{"formula": "CoPtO2", "sg": "No. 166", "case": "+3% equibiaxial strain in (10-10)", "xc": "r2SCAN", "remark": "without LO-TO splitting", "highest optical phonon frequency at Γ [cm^-1]": 660, "expt.": "unstrained CoPtO2 (delafossite, R-3m): highest zone-centre phonon = 728 cm⁻¹ (A1g, highest of Raman-active modes only, Raman scattering)"}
{"formula": "NbAuLi", "sg": "Cmme", "case": "at 12 GPa", "xc": "PBEsol", "remark": "without LO-TO splitting", "highest optical phonon frequency at Γ [cm^-1]": 508}
{"formula": "AuNiHfTi", "sg": "No. 99", "xc": "r2SCAN", "volumetric mass density [g cm⁻³]": 12.25, "mean NN distance [Å]": 2.686, "unit-cell parameter a [Å]": 3.271, "cell length c [Å]": 6.106, "mean Hf-site bond distance (CN = 14) [Å]": 2.976}
{"formula": "TaZrSi2O7", "sg": "No. 5", "xc": "MS1", "remark": "doubtful: a missing or small moment may come from starting with too little spin, or none", "computed bandgap energy [eV]": 0.00}
{"formula": "AlGa4N2As3", "sg": "No. 160", "xc": "PBEsol", "near-Fermi-level density of states (DOS, window half-width ≈ 0.2 eV) [states/eV per atom]": 0.067}
{"formula": "SnTlAgCl6", "sg": "No. 149", "xc": "r2SCAN", "volumetric mass density [g cm⁻³]": 3.870, "mean NN distance [Å]": 2.575, "unit-cell parameter a [Å]": 6.833, "cell length c [Å]": 6.830, "mean nearest-neighbour distance of Cl [Å]": 2.461}
{"formula": "TiCo2Ge", "sg": "Fm-3m", "xc": "SCAN", "net magnetic moment μ [μB/atom]": 0.50, "expt.": "saturation moment per atom = 0.485 μB (L2_1 Heusler, 5 K, SQUID magnetometry)"}
{"formula": "SnPbLa2O6", "sg": "No. 148", "xc": "r2SCAN", "lowest optical-branch frequency at the BZ center (negative for an imaginary mode) [cm^-1]": 81.49}
{"formula": "AgIr2In3", "sg": "No. 123", "case": "at the lattice parameters of Cd3Ir2Ag", "xc": "PBEsol", "lowest optical-branch frequency at the BZ center (negative for an imaginary mode) [cm^-1]": 66.51}
{"formula": "GaAu2BaGe", "sg": "No. 119", "xc": "mBEEF", "V/N [Å3/atom]": 22.8}
{"formula": "NiLaCa2Sr", "sg": "No. 123", "case": "-2.25% equibiaxial strain in (100)", "xc": "HSE06", "V/N [Å3/atom]": 35.8}
{"formula": "ZrIn2F6", "sg": "No. 164", "case": "-1.2% equibiaxial strain in (0001)", "xc": "r2SCAN", "computed bandgap energy [eV]": 3.34}
{"formula": "Cs2POF5", "sg": "No. 107", "xc": "r2SCAN", "remark": "without LO-TO splitting", "highest optical phonon frequency at Γ [cm^-1]": 1055}
{"formula": "Al4CO4", "sg": "Cmc21", "xc": "r2SCAN+D3(BJ)-ATM", "V/N [Å3/atom]": 12.3, "expt.": "volume = 12.46 Å³/atom (diffraction)"}
{"formula": "Mo2WTaN4", "sg": "No. 164", "case": "under 12 GPa", "xc": "vdW-DF2", "near-Fermi-level density of states (DOS, window half-width ≈ 0.2 eV) [states/eV per atom]": 0.328}
{"formula": "InAg2Cl3", "sg": "No. 71", "xc": "PBEsol", "V/N [Å3/atom]": 24.2}
{"formula": "InCuSiSe4", "sg": "No. 82", "xc": "PBEsol", "B0 [GPa]": 38}
{"formula": "PtCs2Cl2Br2", "sg": "No. 25", "case": "-1% equibiaxial strain in (001)", "xc": "PET-OMAD-S (machine-learned potential)", "elastic strain energy [meV atom⁻¹]": 0.544, "average in-plane stress (σxx + σyy)/2 (tensile > 0) [GPa]": -0.233}
{"formula": "AuRuF6", "sg": "No. 148", "xc": "PBE0", "remark": "not the ground state", "computed bandgap energy [eV]": 2.21}
{"formula": "ordered PSeBr0.75Cl0.25", "sg": "No. 8", "xc": "r2SCAN+D3(BJ)", "lowest optical-branch frequency at the BZ center (negative for an imaginary mode) [cm^-1]": -61.25}
{"formula": "ordered Na0.5Li0.5GaS2", "sg": "No. 82", "xc": "r2SCAN+D3(BJ)", "remark": "doubtful: it includes the strain energy of another functional's geometry", "E_f [eV/atom]": -1.21}
{"formula": "ordered Cs1.5Rb0.5S", "sg": "No. 115", "case": "under 1.5 GPa", "xc": "r2SCAN", "ΔV/V [%]": -7.678}
{"formula": "ordered Mg0.75Cd0.25O", "sg": "No. 12", "xc": "PBEsol", "remark": "without LO-TO splitting", "highest optical phonon frequency at Γ [cm^-1]": 549}
{"formula": "Sc2YLi3S3Te3", "sg": "No. 157", "xc": "r2SCAN", "E_f [eV/atom]": -1.71}
{"formula": "In4N2PAs", "sg": "No. 6", "case": "+2.25% shear, axes [010] and [001]", "xc": "PBEsol", "lowest optical-branch frequency at the BZ center (negative for an imaginary mode) [cm^-1]": 37.31}
{"formula": "RuMo", "sg": "No. 129", "xc": "SOGGA11", "V/N [Å3/atom]": 15.1}
{"formula": "AuPt5", "sg": "No. 123", "xc": "TM", "computed bandgap energy [eV]": 0.00}
{"formula": "ordered CdS0.25Se0.5Te0.25", "sg": "No. 10", "xc": "PET-MAD-S 1.6 (machine-learned potential)", "VRH shear modulus G [GPa]": 28.78, "modulus of elasticity (Hill average) [GPa]": 74.87, "Poisson's ratio (Hill)": 0.301, "speed of sound (longitudinal, polycrystalline) [km/s]": 3.869, "S-wave velocity of the polycrystalline material [km/s]": 2.064, "elastic Debye temperature θD [K]": 239.4}
{"formula": "Au2TaTi5", "sg": "No. 115", "xc": "PBEsol", "V/N [Å3/atom]": 16.2}
{"formula": "Rh2TiSc3", "sg": "No. 99", "xc": "PET-OMat-S (machine-learned potential)", "VRH shear modulus G [GPa]": 31.88, "modulus of elasticity (Hill average) [GPa]": 84.58, "C11 [GPa]": 151.8, "C12 [GPa]": 64.44, "C13 [GPa]": 71.60, "C33 [GPa]": 74.58}
{"formula": "Ga2Fr2Sb2O", "sg": "No. 12", "xc": "r2SCAN+D3(BJ)", "E_f [eV/atom]": -0.83}
{"formula": "Ba2SrMg", "sg": "F-43m", "xc": "PBEsol", "B0 [GPa]": 12}